* tin monoxide (I4/m, no. 87), +1.2% (100) biaxial strain: r²SCAN+rVV10 mean atomic volume 21.5 Å^3/atom [observed: unstrained SnO (P4/nmm): volume = 17.48 Å³/atom (diffraction)]